{"formula": "magnesium cadmium sulfide MgCd₂S₃", "sg": "Cm", "case": "neutral sulfur monovacancy (site 1 of 6), supercell size: 36 atoms", "xc": "DD-RSH-CAM", "computed widest band gap in the vicinity of the Fermi level [eV]": 3.231, "computed HOMO-LUMO gap [eV]": 3.231}
{"formula": "Cd₆SSe₄Te", "sg": "P1", "case": "indium replacing cadmium (next to 1 S, 2 Se and 1 Te), 1/18 substitution", "xc": "LDA", "computed widest band gap in the vicinity of the Fermi level [eV]": 0.211, "computed HOMO-LUMO gap [eV]": 0.000}
{"formula": "Mo₃S₄Se₆W₂", "sg": "Cm", "case": "neutral sulfur monovacancy (site 1 of 4), supercell size: 30 atoms", "xc": "rMS-RPBEl", "computed widest band gap in the vicinity of the Fermi level [eV]": 0.563, "computed HOMO-LUMO gap [eV]": 0.563}
{"formula": "Ca₆FNSn₂", "sg": "Fm3̄m", "xc": "HSEsol", "computed widest band gap in the vicinity of the Fermi level [eV]": 0.590, "computed HOMO-LUMO gap [eV]": 0.590}
{"formula": "thortveitite-type Ge₂In₂O₇", "case": "boron replacing germanium, 1/6 substitution", "xc": "r2SCAN", "remark": "doubtful", "computed widest band gap in the vicinity of the Fermi level [eV]": 1.433, "measured": "undoped Ge2In2O7 (C2/m): band gap 4.43 eV"}
{"formula": "indium gallium selenide InGa₃Se₄", "case": "silicon replacing gallium (site 1 of 3) in a sheet, 5.56% Si doping", "xc": "HSE06", "computed widest band gap in the vicinity of the Fermi level [eV]": 2.203, "computed HOMO-LUMO gap [eV]": 0.000}
{"formula": "rock-salt PbTe", "sg": "Fm-3m", "case": "Re substituting for Pb, 6.25% Re", "xc": "HSE06", "remark": "doubtful", "computed widest band gap in the vicinity of the Fermi level [eV]": 0.469, "computed HOMO-LUMO gap [eV]": 0.469, "measured": "undoped PbTe (Fm-3m): band gap 0.3 eV (approximate)"}
{"formula": "magnesium beryllium zinc telluride MgBeZn₂Te₄", "sg": "P3m1", "case": "antimony replacing zinc (site 1 of 2), 1/8 substitution", "xc": "DD-RSH-CAM", "computed widest band gap in the vicinity of the Fermi level [eV]": 0.757, "computed HOMO-LUMO gap [eV]": 0.408, "total spin moment ms of the cell [μ_B]": 1, "maximum atom-resolved spin moment [μ_B]": 0.425}
{"formula": "Mo₂S₃Te", "case": "tungsten replacing molybdenum (next to 4 S and 2 Te) in a sheet, 1/12 substitution", "xc": "PBEsol", "computed widest band gap in the vicinity of the Fermi level [eV]": 1.523, "computed HOMO-LUMO gap [eV]": 1.523}
{"formula": "Al₂As₃Ga₂P", "sg": "Cm", "case": "oxygen replacing arsenic (site 4 of 4), 1/12 substitution", "xc": "MVS", "computed widest band gap in the vicinity of the Fermi level [eV]": 0.532, "computed HOMO-LUMO gap [eV]": 0.212}
{"formula": "LaY3O6", "sg": "R3", "case": "neutral O vacancy (site 2 of 2), 30-atom cell", "xc": "HSE06", "computed widest band gap in the vicinity of the Fermi level [eV]": 3.322, "computed HOMO-LUMO gap [eV]": 1.900}
{"formula": "GeBi4Te7", "sg": "P-3m1", "case": "Sc substituting for Bi (site 2 of 2), 1 in 12", "xc": "LDA", "computed widest band gap in the vicinity of the Fermi level [eV]": 0.658, "computed HOMO-LUMO gap [eV]": 0.658, "measured": "undoped GeBi4Te7 (P-3m1): band gap 0.21 eV (electrical resistivity)"}
{"formula": "Hf2ZrSiC4", "sg": "P3m1", "case": "B substituting for Si, 1 in 4", "xc": "HSE06+SOC", "computed widest band gap in the vicinity of the Fermi level [eV]": 0.717, "computed HOMO-LUMO gap [eV]": 0.717, "total spin moment ms of the cell [μ_B]": 0.999, "maximum atom-resolved spin moment [μ_B]": 0.298, "maximum absolute local orbital moment [μ_B]": 0.001}
{"formula": "ZnGeO3", "sg": "Pnma", "case": "B substituting for Ge, 12.5% B", "xc": "N12-SX", "computed widest band gap in the vicinity of the Fermi level [eV]": 2.980, "computed HOMO-LUMO gap [eV]": 2.980, "total spin moment ms of the cell [μ_B]": 1, "maximum atom-resolved spin moment [μ_B]": 0.500}
{"formula": "Ag3SbSe3", "sg": "R-3", "case": "P substituting for Sb, 1 in 4", "xc": "HISS+SOC", "computed widest band gap in the vicinity of the Fermi level [eV]": 1.241, "computed HOMO-LUMO gap [eV]": 1.241}
{"formula": "wolframite-type GaTaO4", "sg": "P2/c", "case": "Rh substituting for Ta, 1 in 4", "xc": "HISS", "remark": "doubtful", "computed widest band gap in the vicinity of the Fermi level [eV]": 2.204, "measured": "undoped GaTaO4 (P2/c): band gap 4.61 eV (powder, diffuse reflectance)"}